{"formula": "CuGdMnNi3", "sg": "R3m, #160", "xc": "r2SCAN", "largest atomic moment [μB]": 7.09, "magnetisation [T]": 0.29, "size of the spin polarisation at Fermi level [%]": 44, "lead of parallel spins over the best other order [meV per magnetic atom]": -30}
{"formula": "Co4Ni3Pt", "sg": "P4/mmm, #123", "xc": "r2SCAN", "largest atomic moment [μB]": 2.05, "magnetisation [T]": 1.32, "size of the spin polarisation at Fermi level [%]": 56, "lead of parallel spins over the best other order [meV per magnetic atom]": 49}
{"formula": "Li2CrVO4", "sg": "P2/m", "xc": "r2SCAN+U", "remark": "the magnetic order is undecided", "largest atomic moment [μB]": 2.41, "magnetisation [T]": 0.16, "lead of parallel spins over the best other order [meV per magnetic atom]": -53}
{"formula": "TiNbO4", "sg": "Pnc2", "xc": "r2SCAN+U", "remark": "the magnetic order is undecided", "largest atomic moment [μB]": 0.70, "magnetisation [T]": 0.17, "lead of parallel spins over the best other order [meV per magnetic atom]": 1}
{"formula": "CrGaSe2", "sg": "R-3m, #166", "xc": "r2SCAN", "remark": "the magnetic order is undecided", "largest atomic moment [μB]": 3.11, "magnetisation [T]": 0.44, "size of the spin polarisation at Fermi level [%]": 86, "lead of parallel spins over the best other order [meV per magnetic atom]": 0.0}
{"formula": "CoMoP", "sg": "Pnma, #62", "xc": "r2SCAN", "remark": "the magnetic order is undecided", "largest atomic moment [μB]": 0.38, "magnetisation [T]": 0.04, "size of the spin polarisation at Fermi level [%]": 38, "lead of parallel spins over the best other order [meV per magnetic atom]": 3}
{"formula": "MnO4Pt", "sg": "P2/c, #13", "xc": "r2SCAN+U", "largest atomic moment [μB]": 2.58, "magnetisation [T]": 0.00, "lead of parallel spins over the best other order [meV per magnetic atom]": -7.7}
{"formula": "Mg2FeSbO6", "sg": "R3", "xc": "r2SCAN+U", "largest atomic moment [μB]": 3.98, "magnetisation [T]": 0.00, "lead of parallel spins over the best other order [meV per magnetic atom]": -6}
{"formula": "CoH6Mg2", "sg": "P63mc, #186", "xc": "r2SCAN", "remark": "the magnetic order is undecided", "largest atomic moment [μB]": 0.13, "magnetisation [T]": 0.03, "size of the spin polarisation at Fermi level [%]": 20, "lead of parallel spins over the best other order [meV per magnetic atom]": 0.0}
{"formula": "B2 RuV", "sg": "Pm-3m, #221", "xc": "r2SCAN", "largest atomic moment [μB]": 0.92, "lead of parallel spins over the best other order [meV per magnetic atom]": 27.7}
{"formula": "AgCrP2S6", "sg": "R3, #146", "xc": "r2SCAN", "largest atomic moment [μB]": 2.78, "magnetisation [T]": 0.17, "lead of parallel spins over the best other order [meV per magnetic atom]": 1}
{"formula": "CrFe8Sb8Ta7", "sg": "F-43m, #216", "xc": "r2SCAN", "largest atomic moment [μB]": 2.93, "magnetisation [T]": 0.03, "size of the spin polarisation at Fermi level [%]": 100, "lead of parallel spins over the best other order [meV per magnetic atom]": 5}
{"formula": "Li2NiO2", "sg": "P-3m1", "xc": "r2SCAN+U", "largest atomic moment [μB]": 1.69, "magnetisation [T]": 0.00, "lead of parallel spins over the best other order [meV per magnetic atom]": -1}
{"formula": "AcCrO3", "sg": "Pm-3m, #221", "xc": "r2SCAN", "largest atomic moment [μB]": 2.32, "magnetisation [T]": 0.00, "lead of parallel spins over the best other order [meV per magnetic atom]": -134.6}
{"formula": "As2Co2NiO8", "sg": "C2/m, #12", "xc": "r2SCAN+U", "largest atomic moment [μB]": 2.62, "magnetisation [T]": 0.00, "lead of parallel spins over the best other order [meV per magnetic atom]": -7}
{"formula": "Cr3Te4", "sg": "Pm-3m, #221", "measured": "Cr3Te4 (monoclinic, C2/m): ordered moment = 2.68 μB (single crystal, for Cr, 3 K, field-dependent magnetization M(H)), saturation moment per atom = 0.986 μB", "xc": "r2SCAN", "largest atomic moment [μB]": 3.64, "magnetisation [T]": 0.66, "size of the spin polarisation at Fermi level [%]": 96, "lead of parallel spins over the best other order [meV per magnetic atom]": 81}
{"formula": "Ag4Ni3O8", "sg": "C2/m, #12", "xc": "r2SCAN+U", "largest atomic moment [μB]": 1.05, "magnetisation [T]": 0.00, "size of the spin polarisation at Fermi level [%]": 81, "lead of parallel spins over the best other order [meV per magnetic atom]": 33}
{"formula": "zinc blende MnTe", "measured": "MnTe (NiAs type, P63/mmc): ordered moment = 5 μB (for Mn)", "xc": "r2SCAN", "largest atomic moment [μB]": 4.36, "magnetisation [T]": 0.00, "lead of parallel spins over the best other order [meV per magnetic atom]": -100}
{"formula": "BCu2F7", "sg": "P-1, #2", "xc": "r2SCAN+U+rVV10", "largest atomic moment [μB]": 0.79, "magnetisation [T]": 0.00, "lead of parallel spins over the best other order [meV per magnetic atom]": -17}
{"formula": "GeMnO4", "sg": "Pmn21, #31", "xc": "r2SCAN", "largest atomic moment [μB]": 2.44, "magnetisation [T]": 0.00, "lead of parallel spins over the best other order [meV per magnetic atom]": -47}
{"formula": "BiLiSc", "sg": "F-43m, #216", "xc": "r2SCAN", "largest atomic moment [μB]": 0.39, "magnetisation [T]": 0.00, "size of the spin polarisation at Fermi level [%]": 0.00, "lead of parallel spins over the best other order [meV per magnetic atom]": -15}
{"formula": "Tb5YN4", "sg": "P-3m1", "xc": "r2SCAN", "remark": "4f moments left out; the magnetic order is undecided", "largest atomic moment [μB]": 0.44, "magnetisation [T]": 0.00, "size of the spin polarisation at Fermi level [%]": 0.00, "lead of parallel spins over the best other order [meV per magnetic atom]": -0.3}
{"formula": "AlCo2Ge", "sg": "Fm-3m, #225", "xc": "r2SCAN", "largest atomic moment [μB]": 0.80, "magnetisation [T]": 0.34, "size of the spin polarisation at Fermi level [%]": 43, "lead of parallel spins over the best other order [meV per magnetic atom]": 54}
{"formula": "LiMo2N3", "sg": "P63/mcm, #193", "xc": "r2SCAN", "largest atomic moment [μB]": 1.08, "magnetisation [T]": 0.21, "size of the spin polarisation at Fermi level [%]": 99, "lead of parallel spins over the best other order [meV per magnetic atom]": 23}